Calculated properties

The (111) surface of Cs2SnCl6 (Fm-3m) (5.8 Å film) was studied in DFT-LDA, where its electron affinity equals 4.16 eV.

Within GGA-PBEsol, the (100) surface of IrPdGe (P4/nmm) (7.7 Å film) is found to have a surface energy σ of 1.61 J/m².

A (0001) film of Ag (about 14 Å thick, with Ni for the outermost Ag) was studied in DFT-LDA, where its near-Fermi-level density of states (DOS, window half-width ≈ 0.2 eV) equals 1.217 states/eV per atom and its spin polarization ratio near the Fermi energy equals -70.42 %.

P at the C position (3-fold site) in SnSi₂CGe₂ (P1, triclinic) (1 in 6) was studied in GGA-PBEsol, where its substitution energy equals -2.47 eV.

A neutral Li vacancy in ferroelectric LiTaO3 (R3c) (40-atom cell, from the pure elements) was studied in MACE-MPA-0+D3(BJ) (machine-learned potential), where its defect formation enthalpy ΔH_f equals 3.82 eV.

Pb at the Ga position (site 1 of 4) in ordered GaTe₀.₇₅S₀.₂₅ (P3m1, trigonal) (under -2% of biaxial strain in the (0001) plane, 1 in 16) was studied in PBE+D3(BJ), where its a equals 3.895 Å, its c lattice constant equals 16.65 Å, its mean dopant–neighbour distance over the 4 closest atoms equals 2.842 Å and its ΔV/V (per-atom volumes) equals 0.317 %.

Within GGA-PBEsol, a (1 1 0) slab of diamond-cubic germanium (6.0 Å film, hydrogen-capped) is found to have an electron affinity of 3.43 eV.

orthorhombic-I HfO2 (Pbca) was studied in HSE06@PBE, where its calculated minimum vertical band gap equals 5.884 eV. In the lab, HfO2 (phase not stated) shows a smallest direct gap of 5.9 eV.

I substituting for Te (3-fold site) in GeBi2Te4 (R-3m) (1 in 16) was studied in rev-vdW-DF2, where its a equals 4.402 Å, its c lattice constant equals 41.16 Å, its mean dopant–neighbour distance over the 3 closest atoms equals 3.249 Å and its ΔV/V (per-atom volumes) equals 1.253 %.

Within PET-OMat-S (machine-learned potential), the (010) surface of Si2N2O (Cmc21) (8.3 Å film) is found to have a surface energy σ of 2.05 J/m².

Within PBE0@PBE, Bi substituting for As in wurtzite GaAs (P63mc) (under -1.2% of biaxial strain in the (0001) plane, 1 in 36) is found to have a calculated largest energy gap near the Fermi level of 1.673 eV and a calculated HOMO-LUMO energy gap ΔE_HL of 1.673 eV. As measured, undoped GaAs (sphalerite, F-43m) has a band gap of 1.42 eV (298 K).

A (1 1 0) slab of chromium disilicide (I4/mmm, tetragonal) (6.5 Å film) was studied in GGA-PBE (remark: doubtful), where its calculated energy gap equals 0.00 eV. Measurements on bulk CrSi2 (P6222) find a band gap of 0.34 eV (300 K, bulk sample).

A sheet of BiSbSTe2 (R3m) (1 layer) was studied in PBE+D3(BJ) (remark: doubtful), where its ionization potential equals 5.09 eV.

A (112̄0) slab of TaInSe₂ (P6̄m2, hexagonal) (5.1 Å film) was studied in PET-OMAD-S (machine-learned potential), where its surface energy σ equals 0.96 J/m².

A (112̄0) slab of calcium cyanamide (R3̄m, rhombohedral) (3.7 Å film) was studied in revPBE, where its electron affinity equals 1.59 eV.

Within DFT-LDA, a (1 0 0) slab of silver selenide (Cmcm, orthorhombic) (9.0 Å film) is found to have an ionization potential of 5.61 eV.

A (1 0 1) slab of CoNiSi₄ (P4/mmm, tetragonal) (6.2 Å film) was studied in BLYP (remark: doubtful), where its near-Fermi-level density of states (DOS, window half-width ≈ 0.2 eV) equals 0.228 states/eV per atom.

TiGeN₂O (Cc, monoclinic) was studied in revPBE, where its direction-averaged hole mass m_h (harmonic mean) equals 2.017 m_e.

A (112̄0) slab of WC-type niobium nitride (4.4 Å film) was studied in GGA-PBE, where its near-Fermi-level density of states (DOS, window half-width ≈ 0.2 eV) equals 0.793 states/eV per atom.

Within PBE0@PBE, a sheet of SnPtS4 (P2/m) (1 layer) is found to have a calculated energy gap of 2.75 eV.

Within GGA-PBE, a (112̄0) slab of yttrium orthoaluminate (R3̄c, rhombohedral) (5.3 Å film) is found to have an electron affinity of 2.30 eV.

Al at the Sn position in ordered Sn₀.₂₅Ge₀.₇₅ (P6₃mc, hexagonal) (25% Al) was studied in GGA-PBE, where its near-Fermi-level density of states (DOS, window half-width ≈ 0.4 eV) equals 0.174 states/eV per atom.

Sb at the Se position (next to 3 Cr) in CrPtSe₄ (P3̄m1, trigonal) (1 in 16) was studied in rev-vdW-DF2, where its a equals 3.682 Å, its c lattice constant equals 10.65 Å, its mean dopant–neighbour distance over the 3 closest atoms equals 2.758 Å and its ΔV/V (per-atom volumes) equals 1.711 %.

Within GGA-PBE, Al₂Cu (Immm, orthorhombic) is found to have a cell volume per atom of 14.8 Å³/atom. When Al2Cu (I4/mcm) is measured, the volume is 14.96 Å³/atom (diffraction).

Neutral interstitial Se in bismuth selenoiodide (Pnma, orthorhombic) (24-atom cell) was studied in PBE+D3(BJ), where its calculated largest energy gap near the Fermi level equals 0.881 eV and its calculated HOMO-LUMO energy gap ΔE_HL equals 0.881 eV. Experiment gives undoped BiSeI (Pnma) an optical gap of 1.3 eV (light polarised E parallel to c).

A (112̄0) slab of GaAlO₃ (R3c, rhombohedral) (7.3 Å film) was studied in PBE+D3, where its electron affinity equals 4.73 eV.

Rb₂SnClI₅ (I4mm, tetragonal) was studied in GGA-PBEsol (remark: doubtful: the gap is so narrow that the bands may be crossed or inverted), where its calculated energy gap equals 0.12 eV.

Within GGA-PBEsol, Cu₃Zn (P6̄m2, hexagonal) is found to have a near-Fermi-level density of states (DOS, window half-width ≈ 0.4 eV) of 0.293 states/eV per atom.

A (112̄0) slab of PbGeCSi (P3m1, trigonal) (5.7 Å film) was studied in DFT-LDA, where its surface energy σ equals 1.13 J/m².

Within PBE+D3(BJ), an isolated sheet of platinum disulfide (P3̄m1, trigonal) (3 layers) is found to have a cleaving energy of 0.62 J/m².

Within MS2, hieratite (potassium fluorosilicate) is found to have a calculated largest energy gap near the Fermi level of 8.201 eV and a calculated HOMO-LUMO energy gap ΔE_HL of 8.201 eV. As measured, it has an optical gap of 9.6 eV (powder, 7.3 K, exciton peak in synchrotron VUV luminescence excitation spectrum).

SiGe3N4O2 (P1) was studied in PBE0@PBE, where its calculated energy gap equals 5.29 eV.